Q: What does r2SCAN+rVV10 give for SrPb15Se16 [Im-3m]?
A: The G is 30 GPa and the elastic modulus is 76 GPa.

Task: estimate the DFT-r2SCAN result for alpha-PbO2-type TiO2.
Answer: magnetization M 0.0 μB/atom

Task: estimate the a fit to the RPA's screening (on r2SCAN's bands) result for ilmenite-type MgGeO3 [R-3].
Answer: inverse screening length 1.49 Å⁻¹

Task: estimate the r2SCAN+rVV10 result for Ni3Fe2 [I4/mmm, no. 139].
Answer: largest site-resolved magnetic moment 2.95 μ_B, saturation magnetic polarisation Js 1.65 T, absolute DOS spin polarization at EF 55 % and energy of the lowest non-ferromagnetic order relative to the ferromagnetic state 31 meV per magnetic atom
Measurements on Fe0.4Ni0.6 (alloy, Fm-3m) find a saturation moment per atom of 1.5 μB (magnetisation).